Calculated properties

Within Boltzmann equation in r²SCAN+U, O7 Rb2 Tl2 V2 (P3̄m1) is found to have a mean relative phonon linewidth at 300 K (BTE, r2SCAN+U) of 8.45 %.
defect chalcopyrite HgAl₂Te₄ was studied in DFT (r2SCAN), where its high-frequency dielectric constant ε∞ (r2SCAN) equals 8.16.
Within HSEsol, stannite silver zinc tin sulfide is found to have a computed energy band gap of 1.30 eV.
Y4BS3 (Cmmm) was studied in DFT (r2SCAN), where its volume equals 21.0 A^3/atom.
In the lab, ThSiO4 (I41/amd) shows a density of 6.668 g/cm³ (thorite, X-ray). thorite (thorium orthosilicate) was studied in r²SCAN+rVV10, where its calculated density equals 6.70 g/cm3, its energy relative to competing phases equals -17 meV per atom and its cohesive energy per atom equals 7.43 eV atom⁻¹.
The (11-23) surface of LiMg8Au6 (R-3) was studied in DFT (r2SCAN), where its surface formation energy equals 0.83 J/m2.
Experiment gives As4 Ca1 Rh6 (P-6m2) a volume of 15.33 Å³/atom (diffraction). Within DFT (r2SCAN), As4 Ca1 Rh6 (P6̄m2) is found to have a volume of 15.5 A^3/atom.
Within DFT (r2SCAN), B1 Cd1 Rh3(100) surface (Pm3̄m) is found to have a surface formation energy of 1.80 J/m2.
GePo2O6 (P21/c) was studied in DFT (r2SCAN), where its enthalpy of formation equals -1.27 eV atom⁻¹.
Experiment gives ZrO2 (monoclinic, P21/c) a mean surface energy of 2.9 J/m² (surface enthalpy, hydrated surface, averaged over facets, calorimetry on nanoparticles). polar orthorhombic zirconium dioxide(100) surface was studied in r²SCAN+rVV10 (remark: perhaps lowered by a distortion), where its surface formation energy equals 1.70 J/m2.
Within HSE06, with r²SCAN's spin-orbit correction, B1 calcium polonide is found to have a computed band gap energy Eg of the photodiode material of 1.28 eV.
Cu1 Ga4 Zn1 (Pmma) was studied in r²SCAN, from the Fermi surface, where its mean plasma energy ħω_p equals 7.33 eV.